HSE06 gives GaGeAs in No. 166 a calculated direct band gap of 0.716 eV.
LDA predicts that Na₂LiSb in No. 216 has a calculated direct band gap of 0.902 eV.
Experiment gives unstrained SnS2 (P-3m1) a smallest direct gap of 2.88 eV (optical measurement). evGW0@r²SCAN gives 4H-SnS2 in P63mc (+3.6% shear strain between [0001] and [1-100]) a calculated direct band gap of 2.894 eV.
PBEsol gives TiSiC₂ in No. 160 (at 6 GPa) a calculated direct band gap of 1.363 eV.
HSE06 predicts that Mg₃Ga₂O₆ in No. 160 (-1.6% biaxial strain in the (0001) plane) has a calculated direct band gap of 4.612 eV.
LDA predicts that ZnGeO₃ in No. 38 has a calculated direct band gap of 1.447 eV.
HSE06+D3(BJ) gives SiTe in No. 36 (-2% biaxial strain in the (010) plane) a calculated direct band gap of 1.098 eV, an E_strained − E_unstrained of 7.369 meV per atom and an average in-plane stress (tensile positive) of -2.294 GPa.
r²SCAN-L gives Mg₃HgO₄ in No. 187 a calculated direct band gap of 0.166 eV.
HSE06 gives Li₅YO₄ in No. 12 a calculated direct band gap of 3.309 eV.
HSE06 predicts that K₄IClBr₂ in No. 82 has a calculated direct band gap of 4.911 eV.
RS-DDH gives Zn₂PBr in No. 122 a calculated direct band gap of 3.028 eV.
Experiment gives Zn0.8Mg0.2O (alloy, Fm-3m) a smallest direct gap of 4.73 eV (film, abstract says band gap). r²SCAN+D4 predicts that MgZn₄O₅ in No. 160 has a calculated direct band gap of 1.466 eV.